Calculated properties

Zr2Co2NiIr in C2/m / r²SCAN / E_f -0.4 eV per atom
Cd₄HgS₅ in I-4 / GGA-PBEsol / hole conductivity effective mass (directional harmonic mean) 0.213 mₑ / Voigt–Reuss–Hill shear modulus 17.30 GPa / Hill Young's modulus EH 47.42 GPa / elastic stiffness coefficient c11 79.69 GPa / elastic stiffness coefficient c12 48.97 GPa
Sr4N2HI in R-3m / HSE / electron band mass 0.70 mₑ
Sc₄FeRu₃ in Im-3m / GGA-PBEsol / bulk modulus 139 GPa
Ca₄BiTeSBr in I-4m2 / GGA-PBEsol (remark: doubtful) / electron band mass 0.37 mₑ
Al₂S₂IBr in Cm, [010]–[100] shear strain: +1.2% / rVV10 (remark: without LO-TO splitting) / maximum zone-center phonon frequency (no LO-TO splitting) 462 1/cm
Sc2SSeTe in P21/m / HSE06+D3(BJ) / theoretical minimum vertical band gap 1.437 eV / hole conductivity effective mass (directional harmonic mean) 0.371 mₑ
rhenium diboride in R-3m / r²SCAN / density 12.96 g/cm³ / average nearest-neighbor distance 1.912 Å / cell length a 2.963 Å / cell length c 21.01 Å / average distance from the Re site to its 10 nearest neighbors 2.334 Å [measured: ReB2 (P63/mmc): density 12.669 g/cm³ (X-ray)]
Mo3Ni in Cmmm / GGA-PBEsol / density of electronic states g(E) within roughly 0.2 eV on either side of the Fermi level 0.815 states/eV per atom / mean magnitude of the group velocity on the Fermi surface 4.620 10⁵ m/s / Voigt–Reuss–Hill shear modulus 97.16 GPa / Hill Young's modulus EH 260.0 GPa / polarization-averaged intraband plasma energy 6.822 eV / product of resistivity and electron mean free path, averaged over directions 6.393 10⁻¹⁶ Ω m²
Ba₂TiMnSe₆ in P-3m1 / SCAN (remark: not the ground state) / magnetization M 0.3 μ_B/atom
CuInSiS₄ in I-4, (001) in-plane biaxial strain of -0.5% / r²SCAN (remark: without LO-TO splitting) / maximum zone-center phonon frequency (no LO-TO splitting) 520 1/cm
alpha-GeTe in R3m / r²SCAN / V/N 28 A^3/atom [measured: GeTe (Fm-3m): volume 27.27 Å³/atom (diffraction)]
In₂Ga₂PNAs₂ in Pm / HSE (remark: doubtful: it includes the strain energy of another functional's geometry) / E_mix (ref. InGaNAs and InGaPAs, both Pmn21) 29.95 meV atom⁻¹
cesium nitrite in C2 / GAM (remark: doubtful) / electron band mass 4.57 mₑ
In₄NP₂As in Pmm2 / HSE / E_f -0.1 eV per atom
ScCdNi4 in F-43m / HSE03 / theoretical band-gap energy 0.0 eV